First-principles data

Ti5Al2C3 in R-3m, +0.5% biaxial strain in the (10-10) plane
functional: PET-MAD-S 1.6 (machine-learned potential)
atomic volume: 13.3 Å^3/atom

rock-salt InN in Fm-3m
functional: DFT (LDA)
atomic volume: 12.4 Å^3/atom
experiment: InN (P63mc): volume = 15.39 Å³/atom (diffraction)

Pb3S2Se in P-3m1, +1.6% biaxial strain in the (0001) plane, other dimensions held
functional: DFT (LDA)
mean nearest-neighbour (NN) spacing: 2.977 angstrom
shortest S–X distance (X in the first shell): 2.963 angstrom
largest S–ligand distance in the first coordination shell: 2.965 angstrom

trigonal Zr10AlSi6Sn in P-31m
functional: DFT-r2SCAN
mass density: 5.963 g/cc
mean nearest-neighbour (NN) spacing: 2.770 angstrom
lattice constant a: 8.318 angstrom
c lattice constant: 5.700 angstrom
mean bond length between the Si site and its 13 nearest neighbours: 3.087 angstrom

trigonal WSiC2 in P3m1, ordered, space group P3m1, 12% unlike pairs
functional: SevenNet-l3i5 (machine-learned potential)
atomic volume: 11.6 Å^3/atom

rhombohedral Ta2NbW2C5 in R-3m, external pressure of 7.5 GPa
functional: DFT-PBE
density of states within about 0.2 eV of the Fermi energy: 0.323 states/eV per atom

HfTi4Se10 in P-3m1, +2.4% biaxial strain in the (0001) plane, other dimensions held
functional: SCAN
calculated electronic band gap: 0.00 eV

tetragonal PbAlAsSe in P4/mmm
functional: DFT-PBE
bulk modulus K: 57 GPa

SrPbTi2O6 in Pmm2
functional: GW (G₀W₀@PBE)
calculated direct gap Eg,dir: 3.936 eV

orthorhombic NbWTaSi6 in Fmm2
functional: MACE-MPA-0 (machine-learned potential)
Hill-averaged shear modulus GH: 150.7 GPa
Young's modulus (Voigt–Reuss–Hill average): 372.1 GPa

Ni4GeSi3 in Amm2, -0.75% biaxial strain in the (001) plane
functional: DFT-r2SCAN
density of states within about 0.2 eV of the Fermi energy: 0.275 states/eV per atom
strain energy: 1.253 meV atom⁻¹
⟨σ∥⟩ (tension positive): -2.223 GPa

tetragonal Al2AsSb in P-4m2, [110] axis strained uniaxially by -2%
functional: PBE+D3(BJ)
calculated electronic band gap: 0.65 eV

hexagonal LuZn3PAs2 in P-6m2, [0001] axis strained uniaxially by +1%
functional: PET-OMAD-S (machine-learned potential)
atomic volume: 24.7 Å^3/atom

Cd2Zn2S3Se in P3m1, +0.5% uniaxial strain along [0001]
functional: Stillinger-Weber (force field)
atomic volume: 23.1 Å^3/atom

PdAu2In3 in R3m, at 4 GPa
functional: PET-OMat-S (machine-learned potential)
atomic volume: 22.0 Å^3/atom

CdZn2O3 in P63mc, +2.4% uniaxial strain along [0001], other dimensions held
functional: DFT-r2SCAN
strain energy: 5.114 meV atom⁻¹
uniaxial stress (+ tensile, − compressive): 5.160 GPa

Cr3Si-type Nb3Rh
functional: vdW-DF-cx
remark: doubtful: it includes the strain energy of another functional's geometry
ΔHf: -0.26 eV atom⁻¹

orthorhombic Fe3Co2Ni in Cmmm
functional: MACE-MPA-0 (machine-learned potential)
Hill-averaged shear modulus GH: 80.02 GPa
Young's modulus (Voigt–Reuss–Hill average): 210.9 GPa
Poisson's ratio from the Hill-averaged bulk and shear moduli: 0.318
speed of sound (longitudinal, polycrystalline): 6.063 km s⁻¹
isotropic aggregate VS: 3.133 km s⁻¹
Debye temperature (elastic): 460.2 K

monoclinic MnPS3 in C2/m, (001) in-plane biaxial strain of +2%
functional: DFT-r2SCAN
calculated direct gap Eg,dir: 1.851 eV
experiment: unstrained MnPS3 (monoclinic, C2/m): optical gap = 3.0 eV

trigonal Mo3Si5C8 in P3m1, (0001) in-plane biaxial strain of +1.5%
functional: DFT (LDA)
atomic volume: 11.2 Å^3/atom

L10 AlMn
functional: r2SCAN+rVV10
net magnetic moment μ: 1.30 Bohr magnetons per atom

orthorhombic In2AlP2Sb in Imm2, +1.5% biaxial (100) strain at constant perpendicular cell length
functional: DFT-PBE
strain energy: 4.794 meV atom⁻¹
⟨σ∥⟩ (tension positive): 1.815 GPa

rhombohedral W3Fe in R-3m
functional: DFT-PBEsol
density of states within about 0.2 eV of the Fermi energy: 0.783 states/eV per atom
mean Fermi speed: 4.550 10⁵ m/s
near-EF spin polarization: 28.65 %
maximum site-projected spin moment: 2.159 μB

trigonal TaNbVN3 in P3m1, ε = +3% along [0001], all other strain components zero
functional: DFT-r2SCAN
remark: doubtful
density of states within about 0.2 eV of the Fermi energy: 0.064 states/eV per atom

CdSnO2 in P4mm
functional: DFT-r2SCAN
remark: doubtful: it includes the strain energy of another functional's geometry
ΔHf: -1.10 eV atom⁻¹

rhombohedral SiGe in R-3m
functional: DFT (LDA)
directionally averaged hole effective mass (harmonic mean): 0.148 mₑ

tetragonal Pb2CuCdO4 in P4/mmm, external pressure of 6 GPa
functional: DFT-PBE
atomic volume: 15.9 Å^3/atom

monoclinic BaSnS2 in P2_1/c, [010] axis strained uniaxially by -1%
functional: DFT-r2SCAN
electron effective mass m*: 0.72 mₑ

orthorhombic MoGe2, ε = +3.6% along [100], all other strain components zero
functional: DFT-PBEsol
mean nearest-neighbour (NN) spacing: 2.607 angstrom
shortest Mo–X distance (X in the first shell): 2.575 angstrom
largest Mo–ligand distance in the first coordination shell: 2.874 angstrom

hexagonal Ni4SiGe in P-6m2
functional: DFT-PBEsol
atomic volume: 11.1 Å^3/atom

Sn3Ge7 in R3m, +1.5% biaxial strain in the (0001) plane
functional: GFN1-xTB (tight binding)
atomic volume: 27.2 Å^3/atom

cubic Hg2O in Pn-3m
functional: AM05
calculated electronic band gap: 0.00 eV